{"formula": "defect chalcopyrite CdGa2Te4", "sg": "I-4", "xc": "DFT-PBEsol", "orientationally averaged effective hole mass (harmonic average) [mₑ]": 0.193}
{"formula": "CaO4Zn3", "sg": "Amm2", "xc": "MACE-MPA-0 (machine-learned potential)", "wavenumber of the lowest-lying optical phonon at the Brillouin zone centre (negative if imaginary) [1/cm]": 74.96}
{"formula": "ordered SrZr0.5Ti0.5O3", "sg": "Pmm2", "case": "same cell size and shape as Ba2ZrTiO6", "xc": "PBEsol+U", "theoretical band gap [eV]": 2.42}
{"formula": "cubic double perovskite MnO6Sr2W", "xc": "DFT-PBEsol", "net spin moment [Bohr magnetons per atom]": 0.36}
{"formula": "rorisite (CaClF)", "xc": "DFT-PBEsol", "wavenumber of the lowest-lying optical phonon at the Brillouin zone centre (negative if imaginary) [1/cm]": 139.9, "average high-frequency dielectric constant": 3.152, "orientationally averaged refractive index in the long-wavelength limit": 1.775, "double refraction (ne − no)": -0.032, "expt.": "refractive index 1.635 (at 589 nm, along c)"}
{"formula": "Cs2ClBr", "sg": "P4/mmm", "case": "+1.2% biaxial strain in the (001) plane", "xc": "GW (G0W0 from LDA)", "theoretical lowest direct band-gap energy E_dir [eV]": 6.963}
{"formula": "MgO3Sn", "sg": "R-3", "case": "same cell size and shape as MgTiO3", "xc": "MACE-MPA-0 (machine-learned potential)", "remark": "without LO-TO splitting", "highest-frequency Γ mode without LO–TO splitting [1/cm]": 693}
{"formula": "ordered Mo0.5W0.5Co2", "sg": "P-6m2", "xc": "WC", "remark": "doubtful: it includes the strain energy of another functional's geometry", "E_form [eV atom⁻¹]": -0.01}
{"formula": "ordered W0.5Mo0.5Ge0.25Si1.75", "sg": "P4mm", "case": "under biaxial strain of -2.4% in the (001) plane", "xc": "revTPSS", "electronic density of states near the Fermi level (within about 0.4 eV) [states/eV per atom]": 0.136}
{"formula": "GePbCSn", "sg": "P3m1", "xc": "rev-vdW-DF2", "electronic density of states near the Fermi level (within about 0.2 eV) [states/eV per atom]": 0.285}
{"formula": "ScMgBiSb", "sg": "P4/nmm", "case": "on the lattice of LaMgBiSb", "xc": "DFT-PBE", "electronic density of states near the Fermi level (within about 0.2 eV) [states/eV per atom]": 0.622}
{"formula": "S8SnTiZr2", "sg": "C2/m", "case": "under biaxial strain of +1.6% in the (100) plane", "xc": "PET-MAD-S 1.6 (machine-learned potential)", "strain energy [meV per atom]": 2.619, "⟨σ∥⟩ (tension positive) [GPa]": 1.126}